Pd3IrTe4 (P-3m1) was studied in r²SCAN, where its volume equals 21.5 Å3/atom.
Within GGA-PBEsol, ScTiC (F-43m) is found to have a volume of 14.9 Å3/atom.
Within HSE, LiSbS<sub>2</sub> (Pnma) is found to have a volume of 22.2 Å3/atom.
Within r²SCAN, RbCaDySe<sub>3</sub> (P2<sub>1</sub>/m) is found to have a volume of 29.3 Å3/atom.
Within r2SCAN+D4, δ-Sb<sub>2</sub>Te is found to have a volume of 31.2 Å3/atom.
ErPt5Ga2 (I4/mmm) was studied in r²SCAN, where its volume equals 15.8 Å3/atom.
In<sub>7</sub>Ga<sub>5</sub>O<sub>18</sub> (Cm) was studied in r²SCAN, where its volume equals 12.6 Å3/atom.
Within r²SCAN, Bi<sub>6</sub>VO<sub>12</sub> (R-3) is found to have a volume of 14.7 Å3/atom.
Ir<sub>16</sub>Ge<sub>19</sub>B (P1) was studied in r²SCAN, where its volume equals 16.0 Å3/atom.
Within r2SCAN+rVV10, CsGe<sub>2</sub>SiP<sub>3</sub> (C2/m) is found to have a volume of 25.2 Å3/atom.
Within r²SCAN, perovskite NdLuO<sub>3</sub> is found to have a volume of 14.3 Å3/atom.
Zr<sub>3</sub>N<sub>4</sub> (trizirconium tetranitride) (R-3m) was studied in GGA-PBEsol, where its volume equals 13.6 Å3/atom. When Zr3N4 (I-43d) is measured, the volume is 10.94 Å³/atom (diffraction).